Calculated properties

## PtTe2 (P-3m1), +1.5% shear strain between [1-100] and [11-20]
PET-MAD-S 1.6 (machine-learned potential) results
remark: without LO-TO splitting
top zone-centre optical mode: 163 1/cm

## InScGe2O7 (C2, monoclinic)
HSE06 results
remark: without LO-TO splitting
top zone-centre optical mode: 1017 1/cm

## CuNiO2 (C2/m), -1% biaxial strain in the (001) plane
PBEsol results
remark: without LO-TO splitting
top zone-centre optical mode: 446 1/cm

## AlN (Fm-3m), -2.4% biaxial strain in the (001) plane
r2SCAN+D3(BJ)-ATM results
remark: without LO-TO splitting
top zone-centre optical mode: 577 1/cm
measured: AlN (F-43m): highest zone-centre phonon = 646 cm⁻¹ (film, infrared spectroscopic ellipsometry)